1. ordered SiSe0.75S0.25 [P1]: r²SCAN+rVV10 density 3.317 g/cm³, mean distance to the nearest neighbour 2.246 Å, lattice constant a 5.252 Å, lattice constant b 5.253 Å, lattice constant c 7.194 Å, mean distance from Se to its 2 nearest neighbours 2.297 Å
2. ordered Sr0.5Ca0.5RhGe [P4mm], Sc-for-Ca substitution, substitution level 1/4: PET-OMAD-S (machine-learned potential) substitution energy -0.10 eV
3. Au1 Cu8 Pd5 [Amm2]: DFT (LDA) (remark: doubtful: it includes the strain energy of another functional's geometry) formation energy -0.04 eV per atom
4. La1 Mn1 O6 Sb1 [P312]: r²SCAN+SOC net magnetic moment 0.33 μB per atom
5. KFeAs [P4/nmm], Co substituting for Fe, 1 in 8: DFT-PBEsol lattice constant a 3.855 Å, lattice constant c 10.46 Å, mean distance from the doped site to its 4 nearest neighbours 2.303 Å, change in volume per atom 0.229 %
6. Al1 Fe2 [I4/mmm], (1 0 0) surface, 5.7 Å slab: DFT-r2SCAN mean distance to the nearest neighbour 2.431 Å, distance between the film's outermost nuclei 4.409 Å, shortest distance between two atoms 2.374 Å
7. HfTiAsP [P-3m1]: DFT-PBEsol bulk modulus 142 GPa
8. beta-MoB2 [R-3m], Fe substituting for Mo, 1 in 8: DFT-r2SCAN substitution energy 2.07 eV
9. As1 P2 Ta3 [P-6m2], (11-20) surface, 6.6 Å slab: DFT-HSE06 electron affinity 4.31 eV
10. Ge1 O2 [C2/m], (0 0 1) surface, 19.6 Å slab: AM05 ionization potential 8.11 eV
11. Al2 Au1 Ti3 [P4/mmm], neutral Al-on-Au antisite, 24-atom supercell, referenced to the pure elements: DFT-r2SCAN formation energy -0.08 eV
12. Lu1 S3 Y1 [Cmcm], (1 1 0) surface, 14.3 Å slab: DFT-r2SCAN surface energy 1.10 J/m²
13. ordered LaCuAs0.75P0.25 [Imm2]: PET-OMat-S (machine-learned potential) bulk modulus 88 GPa
14. Al2 Ga5 N7 [Imm2], O-for-N substitution (site 2 of 4), dopant: O, 14.3%: DFT-r2SCAN lattice constant a 3.173 Å, lattice constant b 22.22 Å, lattice constant c 4.502 Å, mean distance from the doped site to its 4 nearest neighbours 2.014 Å, change in volume per atom 2.147 %
15. LuVO4 [P2/c], (001) surface, 10.1 Å film: HISS calculated smallest direct gap 4.570 eV [experiment: bulk LuVO4 (I41/amd): band gap = 3.87 eV (luminescence excitation spectra)]
16. Ag1 Al1 Zr1 [P-62m], (10-10) surface, 11.7 Å slab: DFT-r2SCAN density of states within about 0.2 eV of the Fermi level 0.752 states/eV per atom
17. Co1 Sn2 [I4/mcm], Pd-for-Co substitution, substitution level 1/8: DFT (LDA) (remark: doubtful: it includes the strain energy of another functional's geometry) substitution energy -0.60 eV
18. As2 Ca1 [Pnma], Si-for-As substitution (7-fold site), substitution level 1/16: DFT-PBEsol (remark: doubtful) net spin moment of the cell 0.406 μB, largest spin moment on one atom 0.051 μB
19. O4 W1 Zn1 [P2/c], Mn-for-W substitution, substitution level 1/4: DFT-PBEsol net spin moment of the cell 1 μB, largest spin moment on one atom 0.871 μB
20. GeBi4Te7 [P-3m1], S substituting for Te (site 2 of 4), 1 in 21: rMS-RPBEl (remark: doubtful: it includes the strain energy of another functional's geometry) substitution energy 0.16 eV
21. ordered Ta0.0625Nb0.9375 [Cmmm], neutral Ta-on-Nb antisite (site 2 of 7), 32-atom simulation cell: DFT-PBEsol density of states within about 0.4 eV of the Fermi level 1.396 states/eV per atom
22. half-Heusler ScPtSn, (1 1 0) surface, 11.2 Å slab: DFT-HSE06 density of states within about 0.2 eV of the Fermi level 0.371 states/eV per atom
23. N3 W1 Y1 [Pm], O-for-N substitution (site 2 of 3), substitution level 1/21: DFT-HSE06 (remark: doubtful: it includes the strain energy of another functional's geometry) substitution energy -2.48 eV
24. Ir1 Ta1 [Pmma], Cu-for-Ir substitution (site 1 of 2), substitution level 1/12: DFT-PBEsol density of states within about 0.4 eV of the Fermi level 0.758 states/eV per atom